{"compound": "ScInAl6N8", "space_group": "C2/m", "method": "PET-MAD-S 1.6+D3(BJ) (machine-learned potential)", "G_VRH [GPa]": 181.0, "Young's modulus (Voigt–Reuss–Hill average) [GPa]": 436.8, "Hill-averaged Poisson ratio": 0.207}
{"compound": "Ca2Ni3ZnSi4", "space_group": "P-4m2", "method": "OFR2", "D(E) averaged from about 0.4 eV below to about 0.4 eV above E_F [states/eV per atom]": 0.444}
{"compound": "β-Mn-type Mo3Al2C", "system": "O-for-C substitution, 1 in every 4 substituted", "method": "r²SCAN", "substitution energy E_sub [eV]": -1.47}
{"compound": "Zr6In2N", "space_group": "Fm-3m", "system": "(111)-oriented surface, t_film = 10.3 Å", "method": "optPBE-vdW", "remark": "doubtful: it includes the strain energy of another functional's geometry", "γ_surf [J m-2]": 1.64}
{"compound": "RuRhCo", "space_group": "I4mm", "system": "neutral vacancy on the Ru sublattice, 27-atom host supercell", "method": "PBEsol+DMFT", "largest lasting magnetic moment of any d shell in the paramagnetic regime [Bohr magnetons]": 0.812, "largest instantaneous d-shell magnetic moment [Bohr magnetons]": 1.692}
{"compound": "SrAu2SnS4", "space_group": "I222", "method": "PBEsol", "average electron effective mass [m_e]": 0.41}
{"compound": "alpha-cristobalite germanium dioxide", "method": "LAK", "calculated band gap [eV]": 4.34, "measured": "GeO2 (rutile, P42/mnm): band gap 4.6 eV (single crystal, spectroscopic ellipsometry)"}
{"compound": "ZrPtGe", "space_group": "Pnma", "system": "(010)-oriented surface, t_film = 7.9 Å", "method": "PBEsol", "work function Φ [eV]": 4.43}
{"compound": "Ti4CuAl", "space_group": "P4/mmm", "system": "neutral vacancy on the Cu sublattice, 24-atom host supercell", "method": "r²SCAN", "remark": "doubtful: the average over energy may be far from the value at the Fermi level itself, and can even change the other way", "D(E) averaged from about 0.4 eV below to about 0.4 eV above E_F [states/eV per atom]": 0.889}
{"compound": "Fe2Hf3Si4", "space_group": "C2/m", "system": "neutral Fe-on-Si antisite (next to 1 Fe and 2 Si), 36-atom cell, from the pure elements", "method": "PBEsol", "formation energy E_f [eV]": 0.97}
{"compound": "SrSc2O4 (strontium scandate)", "space_group": "Cmcm", "system": "Lu-for-Sc substitution, 1 in every 12 substituted", "method": "r2SCAN+rVV10", "substitution energy E_sub [eV]": 0.17}
{"compound": "MgPd5Bi", "space_group": "P4/mmm", "system": "neutral vacancy on the Pd sublattice (10-fold site), 28-atom supercell, referenced to the pure elements", "method": "PET-OMAD-S (machine-learned potential)", "formation energy E_f [eV]": 1.19}
{"compound": "LaScCu4", "space_group": "P6/mmm", "method": "PET-OMat-S (machine-learned potential)", "heat of formation [eV atom⁻¹]": -0.23}
{"compound": "Lu3InS2O4", "space_group": "P1", "method": "r²SCAN", "volume per atom [Å³ per atom]": 17.1}
{"compound": "Ta3WMo2", "space_group": "P4/mmm", "method": "r2SCAN+rVV10", "calculated band gap [eV]": 0.00}
{"compound": "Sr2B2S5", "space_group": "P1", "system": "neutral S self-interstitial, 36-atom supercell, referenced to the pure elements", "method": "MACE-MPA-0 (machine-learned potential)", "formation energy E_f [eV]": 0.19}
{"compound": "BaCdOSe", "space_group": "P63mc", "system": "In-for-Cd substitution, 1 in every 8 substituted", "method": "vdW-DF2", "remark": "doubtful", "M_tot per cell [Bohr magnetons]": 0.000, "largest atomic spin magnetic moment [Bohr magnetons]": 0.000}
{"compound": "CaPt4Al6", "space_group": "P-6m2", "system": "neutral Al-on-Pt antisite (10-fold site), 66-atom cell", "method": "r2SCAN+SOC", "D(E) averaged from about 0.4 eV below to about 0.4 eV above E_F [states/eV per atom]": 0.332}
{"compound": "InAl3As3Sb", "space_group": "Cm", "method": "PBEsol", "hole effective mass (harmonic mean over directions) [m_e]": 0.161, "G_VRH [GPa]": 32.96, "Young's modulus (Voigt–Reuss–Hill average) [GPa]": 84.13, "Hill-averaged Poisson ratio": 0.276, "hardness (Vickers, empirical estimate) [GPa]": 4.977}
{"compound": "VNbO4", "space_group": "Cmm2", "system": "(100)-oriented surface, t_film = 9.9 Å", "method": "BEEF-vdW", "work function Φ [eV]": 4.68}
{"compound": "AgAl6", "space_group": "C2/m", "method": "PBEsol", "a [Å]": 4.985, "b lattice parameter [Å]": 2.854, "unit-cell edge length c [Å]": 16.04, "volumetric mass density [g/cm3]": 3.946, "mean nearest-neighbour distance [Å]": 2.808, "average bond length from Ag to its 12 closest atoms [Å]": 2.827}
{"compound": "UOSe (uranium oxyselenide)", "space_group": "P4/nmm", "system": "Cl-for-Se substitution, doped with 25% chlorine", "method": "rev-vdW-DF2+U", "M_tot per cell [Bohr magnetons]": 8.889, "largest atomic spin magnetic moment [Bohr magnetons]": 2.600}
{"compound": "CoFe", "space_group": "P4mm", "system": "neutral B interstitial, 32-atom cell, Co-rich", "method": "PBEsol", "formation energy E_f [eV]": 0.96}
{"compound": "AgAuAl2O4", "space_group": "P-6m2", "system": "neutral Ag-on-Al antisite, 32-atom cell", "method": "optB88-vdW", "M_tot per cell [Bohr magnetons]": 0.060, "largest atomic spin magnetic moment [Bohr magnetons]": 0.022}